r2SCAN gives a two-dimensional (2D) nanosheet of HfTiMoS6 a calculated bandgap energy of 0.00 eV.
PBEsol gives Co3Cu3Sn2 in Amm2 a calculated bandgap energy of 0.00 eV.
GW (G₀W₀@PBE) predicts that ordered Si0.5Ge0.5 in P-6m2 has a calculated bandgap energy of 0.93 eV. Measurements on Si0.5Ge0.5 (alloy, amorphous) find an optical gap of 1.45 eV (film, hydrogenated a-Si,Ge:H, about 50 at.% Ge, glow discharge, Tauc plot).
HSE06@PBE predicts that defect chalcopyrite CdGa2Se4 in I-4 (-1% biaxial strain in the (110) plane) has a calculated bandgap energy of 2.25 eV. Measurements on unstrained CdGa2Se4 (I-4) find a band gap of 2.43 eV (single crystal, photoelectric measurements).
LDA gives Ti2TaPd3Si3 in Amm2 a calculated bandgap energy of 0.00 eV.
rSCAN gives InAlPSb in Pmm2 (-3% uniaxial strain along [001], other dimensions held) a calculated bandgap energy of 0.74 eV.
HSE03 gives 6H-PbI2 a calculated bandgap energy of 2.77 eV. As measured, PbI2 (hexagonal, P-3m1) has a band gap of 2.3 eV (300 K, direct).
HSEsol gives HfSi2O6 in C222 (on the lattice of TiSi2O6) a calculated bandgap energy of 6.64 eV.
r2SCAN+D3(BJ) predicts that MoTe2 in P21/m (+1% uniaxial strain along [010], other dimensions held) has a calculated bandgap energy of 0.00 eV. Experimentally, MoTe2 (P21/m) has a band gap of 0.01 eV (film, 1 layer, Arrhenius fit of resistance near charge neutrality).
PBE gives TlNaBa2I6 in P4/mmm a calculated bandgap energy of 2.40 eV.
optB88-vdW predicts that FeC2N2S2 in P-1 (-0.8% biaxial strain in the (001) plane) has a calculated bandgap energy of 0.26 eV. As measured, unstrained FeC2N2S2 (C2/m) has a band gap of 3.2 eV (powder, diffuse reflectance).
revPBE gives monoclinic HfO2 in P21/c a calculated bandgap energy of 4.10 eV. In experiments on HfO2 (P21/c), the band gap is 5.9 eV.
LDA predicts that zinc-blende GeC in F-43m has a calculated bandgap energy of 1.61 eV.
GLLB-SC predicts that rock-salt LiCl (at 1.5 GPa) has a calculated bandgap energy of 10.75 eV. As measured, LiCl (Fm-3m) at ambient pressure has a band gap of 9.4 eV.
optB88-vdW predicts that TiWO5 in Pm (+2% biaxial strain in the (001) plane, other dimensions held) has a calculated bandgap energy of 1.28 eV.
PBE gives Ta2WCN2 in Pm (+2.4% biaxial strain in the (010) plane, other dimensions held) a calculated bandgap energy of 0.00 eV.
PBE predicts that Au2Ag3Pd3In2 in Pm (Pm order with 67% unlike pairs) has a calculated bandgap energy of 0.00 eV.
PBE+D3(BJ) predicts that WSe3 in P4/ncc (-3% biaxial strain in the (001) plane, other dimensions held) (remark: doubtful: the gap is so narrow that the bands may be crossed or inverted) has a calculated bandgap energy of 0.12 eV.
HSE06@PBE predicts that Zr2SnSiO8 in I-4m2 (+1% biaxial strain in the (001) plane) has a calculated bandgap energy of 5.14 eV.
PBE predicts that Cr4AlPbC2 in P-6m2 has a calculated bandgap energy of 0.00 eV.
r2SCAN gives Hf3SnO8 in P-4m2 a calculated bandgap energy of 3.25 eV.
LDA gives Pd4GeSn in P-6m2 a calculated bandgap energy of 0.00 eV.
PBE predicts that delafossite AgScO2 in R-3m has a calculated bandgap energy of 2.13 eV. Measurements on AgScO2 (R-3m) find an optical gap of 3.8 eV (powder, diffuse reflectance).
r2SCAN gives Hf2ZrSnO8 in R3m a calculated bandgap energy of 3.42 eV.